Calculated properties

HfSnS3Se [P3m1], As substituting for S (site 2 of 3), 1 in 12 by r²SCAN+D3(BJ) → lattice parameter a 3.679 angstrom, unit-cell edge length c 11.84 angstrom, mean distance between the dopant and its 3 nearest neighbours 2.640 angstrom, relative change in volume per atom -0.604 %
WMo3Se8 [Pmm2], neutral Mo-on-Se antisite (site 1 of 4), 24-atom cell by rev-vdW-DF2 (remark: doubtful) → total magnetization of the cell 2.002 Bohr magnetons
wurtzite InN [#186] by revPBE → computed largest energy gap near the Fermi level 0.209 eV, computed HOMO-LUMO gap 0.000 eV [experiment: band gap 0.7 eV (300 K, direct)]
TiSiC2 [#156], (11-20) slab, film 8.1 angstroms in thickness by PBEsol → computed Eg (direct) 1.052 eV
ZrSn2GeO8 [#6] by PBEsol → hole effective mass mh* harmonically averaged over directions 1.580 m_0, excess enthalpy over a mechanical mixture of P2/m Sn3GeO8 and P2/m Zr3GeO8 3.697 meV atom⁻¹
ordered PbS0.5Se0.5 [#166], neutral Pb_Se, supercell of 52 atoms by HSE06 (remark: doubtful: the step to a band edge, which was taken from another method's bands, may not hold here) → computed largest energy gap near the Fermi level 0.260 eV, computed HOMO-LUMO gap 0.000 eV [experiment: undoped PbS0.5Se0.5 (alloy, Fm-3m): band gap 0.33 eV (300 K)]
Mg2CdZnO4 [Pmm2], neutral Zn vacancy, 32-atom cell, from the pure elements by SevenNet-l3i5+D3(BJ) (machine-learned potential) → formation enthalpy 3.64 eV
rhombohedral CdTiO3 by PBEsol → volume 11.7 Å³/atom [experiment: volume 11.85 Å³/atom (diffraction)]
Ga2Al3P4As [#8] by PBEsol (remark: without LO-TO splitting) → top zone-centre optical mode 437 1/cm
SnGeS2Se2, Ga_Ge in a sheet, with 16.7% gallium by PBEsol → computed largest energy gap near the Fermi level 0.305 eV, computed HOMO-LUMO gap 0.000 eV
SrPbHfTiO6 [#47] by PBEsol → ρ 7.965 g/cc, nearest-neighbor distance averaged over all atoms 2.140 angstrom, lattice parameter a 4.031 angstrom, b 5.635 angstrom, unit-cell edge length c 5.665 angstrom, average bond length from Sr to its 12 closest atoms 2.822 angstrom
ordered Si0.5Ge0.5 [#164], Ga_Si (next to 4 Si), 25% Ga doping, -1.2% biaxial strain in the (0001) plane by PBEsol (remark: doubtful) → unit-cell edge length c 13.30 angstrom, mean distance between the dopant and its 4 nearest neighbours 2.437 angstrom, relative change in volume per atom 2.525 %